Computed values

Calculations on Co₁₅IrPt₅₆ (C2/m) with r2SCAN yield a bulk modulus of 250 GPa.
With r2SCAN, we obtain for VRe₂ (I4/mmm) a bulk modulus of 333 GPa.
Calculations on AlB2-type ZrB2 (P6/mmm) with r2SCAN yield a bulk modulus of 243 GPa. Experiment gives it a bulk modulus of 240.1 GPa (single crystal, 300 K, rectangular parallelepiped resonance).
With r2SCAN+rVV10, we obtain for Zn₂InNbN₄ (Pm) a bulk modulus of 168 GPa.
Calculations on HfCoSn (F-43m) with r2SCAN yield a bulk modulus of 128 GPa.
With r2SCAN+rVV10, we obtain for Li3GaC3 (P-3m1) a bulk modulus of 61 GPa.
With r2SCAN, we obtain for NaTaN2 (P-62m) a bulk modulus of 67 GPa.
Calculations on CdZn2F6 (P42/mnm) with r2SCAN yield a bulk modulus of 105 GPa.
With r2SCAN+rVV10, we obtain for Cs₂Pt₃In₅ (R-3m) a bulk modulus of 35 GPa.
Calculations on YSiBO₅ (P2₁/c) with r2SCAN yield a bulk modulus of 157 GPa.
With r2SCAN+U, we obtain for NaNiVO4 (R-3) a bulk modulus of 78 GPa.
Calculations on Ba₁₀(AsO₄)₆(O₂) (P-3) with r2SCAN yield a bulk modulus of 64 GPa.
Calculations on CrWO₄ (P2₁/c) with r2SCAN+U yield a bulk modulus of 242 GPa.
With r2SCAN, we obtain for NaO2 (Pnnm) a bulk modulus of 36 GPa.
With r2SCAN, we obtain for Sc₂Hf₅NbN₈ (P6₃/mmc) a bulk modulus of 266 GPa.
With r2SCAN, we obtain for Ca₆TaO₈ (Fm-3m) a bulk modulus of 110 GPa.
Calculations on KY2ThSb2Te2 (R3m) with r2SCAN+rVV10 yield a bulk modulus of 46 GPa.
Calculations on Sr3Zn3Te2O12 (Ia-3d) with r2SCAN+rVV10 yield a bulk modulus of 126 GPa.
Calculations on Ca₂PaN₃ (C2/c) with r2SCAN yield a bulk modulus of 134 GPa.
Calculations on Sc₅Th₂Zr₃C₂N₈ (Cm) with r2SCAN yield a bulk modulus of 179 GPa.
With r2SCAN+U, we obtain for Cu₃Sc₂IrO₆ (C2/m) a bulk modulus of 154 GPa.
Calculations on Sr₅O₄Te (Cmmm) with r2SCAN yield a bulk modulus of 66 GPa.
Calculations on Cu3Sn (P63/mmc) with r2SCAN+rVV10 yield a bulk modulus of 132 GPa. As measured, Cu3Sn (Pmmn) has a bulk modulus of 113.8 GPa (ultrasonic pulse-echo).
With r2SCAN+rVV10, we obtain for PdS₂ (P-1) a bulk modulus of 46 GPa.